Within PBE, WTaN₂ [Pmm2] is found to have a density of states within about 0.2 eV of the Fermi level of 0.403 states/eV per atom, a mean Fermi velocity of 5.036 10⁵ m/s, a Drude plasma energy (mean over directions) of 5.290 eV and a resistivity times mean free path, ρλ (mean over directions) of 9.904 10⁻¹⁶ Ω m².

Within PET-MAD-S 1.6 (machine-learned potential), SrNaP [P-62m] (under biaxial strain of +0.5% in the (0001) plane) is found to have a lowest optical phonon at the zone centre (negative if imaginary) of 88.82 cm⁻¹.

Mo4S7Se [P3m1] (at 1 GPa) was studied in GLLB-SC, where its hole mass (harmonic mean over directions) equals 0.955 m_e.

ZrTi2N3 [P-3m1] (+3% biaxial strain in the (0001) plane) was studied in PET-MAD-S 1.6 (machine-learned potential), where its energy relative to the unstrained cell equals 21.93 meV/atom and its mean in-plane stress, positive in tension equals 11.19 GPa.

AlPtTa₆ [Pm-3] was studied in PBEsol, where its volume equals 17 Å³/atom.

Ni₂CoSi₆ [P-3m1] was studied in SevenNet-0 (machine-learned potential), where its volume equals 13 Å³/atom.

AlSc₂YN₄ [I-4m2] (under uniaxial strain of +1.5% in the [100] direction) was studied in PBE, where its lattice constant c equals 8.943 Å, its density equals 4.561 g/cm³, its mean distance to the nearest neighbour equals 2.182 Å, its shortest distance from Y to its first shell of neighbours equals 2.290 Å, its longest distance from Y to its first shell of neighbours equals 2.332 Å and its mean transverse strain equals -0.327 %.

ReCoCa₂O₆ [P2₁/c] was studied in r2SCAN, where its calculated gap between filled and empty bands at the mesh's k-points, which can be wider than the band gap (0 if under 0.1 eV) equals 0.00 eV.

ordered Ta₀.₈Nb₀.₂C [R-3m] was studied in PET-OMat-S (machine-learned potential), where its lowest optical phonon at the zone centre (negative if imaginary) equals 78.20 cm⁻¹.

Within PBE+D3(BJ), high quartz (silicon(IV) oxide) (under biaxial strain of -3% in the (11-20) plane) is found to have a volume of 13 Å³/atom. Experimentally, unstrained SiO2 (P6222) has a volume of 13.23 Å³/atom (diffraction).

TaSiC₂ [Pm] was studied in r2SCAN, where its volume equals 12 Å³/atom.

Within LDA, CuNaH₂O₂ [C2] (remark: doubtful) is found to have a density of states within about 0.2 eV of the Fermi level of 0.059 states/eV per atom.

A sheet of GeBi2SeTe3 was studied in HSE06 (remark: doubtful), where its ionization energy equals 6.3 eV.

wurtzite GaAs [P63mc] (-2.4% uniaxial strain along [1-100], other dimensions held) was studied in GFN1-xTB (tight binding), where its lowest optical phonon at the zone centre (negative if imaginary) equals 44.47 cm⁻¹.

Within GFN1-xTB (tight binding), BC8 germanium (under 3 GPa pressure) (remark: without LO-TO splitting) is found to have a highest zone-center phonon frequency of 232 cm-1. As measured, Ge (diamond, Fd-3m) at ambient pressure has a highest zone-centre phonon of 300.7 cm⁻¹ (single crystal, 298 K, Raman scattering).

Within PBE0, zinc metatitanate [R-3c] is found to have a calculated band gap of 4.8 eV. Experimentally, ZnTiO3 (R-3) has a band gap of 3.1 eV.

Within GLLB-SC, ordered Mg₀.₂₅Zn₀.₇₅O [Cc] (under biaxial strain of -3% in the (001) plane) is found to have a hole mass (harmonic mean over directions) of 0.993 m_e.

Within GFN1-xTB (tight binding), Si3C [P-4m2] (+3.6% biaxial strain in the (001) plane, other dimensions held) is found to have a lowest optical phonon at the zone centre (negative if imaginary) of 183.4 cm⁻¹.

Within PBE, a sheet of TlI (+4.5% biaxial strain in its plane) is found to have an energy relative to the unstrained cell of 17.35 meV/atom and a mean in-plane stress, positive in tension of 0.835 N/m.

A 2D sheet of ordered In₀.₅Ga₀.₅S was studied in HSE06@PBE (remark: doubtful), where its electron affinity equals 4.1 eV.

ordered Cd₀.₅Zn₀.₅S [P-4m2] was studied in PBE+D4+SOC, where its calculated smallest direct gap equals 1.459 eV.

Within SevenNet-0 (machine-learned potential), NbRuSr₂O₆ [P4/mmm] (under uniaxial strain of +2% in the [001] direction) is found to have a volume of 13 Å³/atom.

cubic LaAlO₃ (uniaxial ε_[110] = +3%, ε⊥ = 0) was studied in LDA, where its energy relative to the unstrained cell equals 11.38 meV/atom, its uniaxial stress, positive in tension equals 11.77 GPa and its hole mass (harmonic mean over directions) equals 0.869 m_e.

GeCrTe3 [R-3] was studied in LDA, where its net magnetic moment equals 0.6 μB/atom. As measured, it has a net moment of 0.6 μB/atom (roughly, at 2 K, by SQUID magnetometry, on a single crystal).

aluminium antimonide (under 4.5 GPa pressure) was studied in r2SCAN (remark: without LO-TO splitting), where its highest zone-center phonon frequency equals 340 cm-1. As measured, AlSb (F-43m) at ambient pressure has a highest zone-centre phonon of 319 cm⁻¹ (infrared reststrahlen reflectivity).

alpha-MoSi2 [I4/mmm] was studied in PBE, where its formation energy equals -0.5 eV/atom. When it is measured, the formation enthalpy is -131.4 kJ/mol (298 K).

Nb2CN [Imm2] was studied in PBE, where its volume equals 11 Å³/atom.

ZrTiN2 [P2/m] (-1.2% uniaxial strain along [001]) was studied in PBEsol, where its volume equals 11 Å³/atom.

ordered Hg₀.₅Zn₀.₅S₀.₈₇₅Se₀.₁₂₅ [P3m1] (under uniaxial strain of -3% in the [0001] direction) was studied in PBE, where its volume equals 24 Å³/atom.

Within HSE06@PBE, Ba₄P₂FCl [C2/m] (under biaxial strain of +1% in the (010) plane) is found to have a calculated smallest direct gap of 1.793 eV.

ordered In₀.₂₅Al₀.₇₅P₀.₅As₀.₅ [Pm] was studied in PBE (remark: without LO-TO splitting), where its highest zone-center phonon frequency equals 387 cm-1.

Eu2ZnSe3 [I4/mmm] was studied in PBE, where its volume equals 27 Å³/atom.